Simulation summary

WMoTe4 (Pmmn), -0.75% uniaxial strain along [001]
functional: HSE06@PBE
calculated band gap: 1.16 eV

Ag$_2$InSn (P$\bar{6}$m2), +1.5% [0001] uniaxial strain, lateral dimensions fixed
functional: DFT-PBE
calculated band gap: 0.00 eV

ZnSe (P63mc), on the lattice of ZnS
functional: DFT (r2SCAN)
calculated band gap: 2.60 eV
measured: unstrained ZnSe (zincblende, F-43m): band gap = 2.67 eV

Pt$_3$Pd$_4$NiSi$_8$ (Pm), pressure: 9 GPa
functional: DFT (LDA)
calculated band gap: 0.00 eV

spinel cadmium gallate
functional: HSE06@PBE
calculated band gap: 3.24 eV
measured: band gap = 3.5 eV (powder, diffuse reflectance)

InBNP (P$\bar{6}$m2), pressure: 1 GPa
functional: LDA (VWN)
calculated band gap: 0.50 eV

InAsO4 (Cmmm)
functional: DFT (r2SCAN)
calculated band gap: 0.78 eV

NbW$_3$S$_8$, atomically thin sheet
functional: RPBE
calculated band gap: 0.00 eV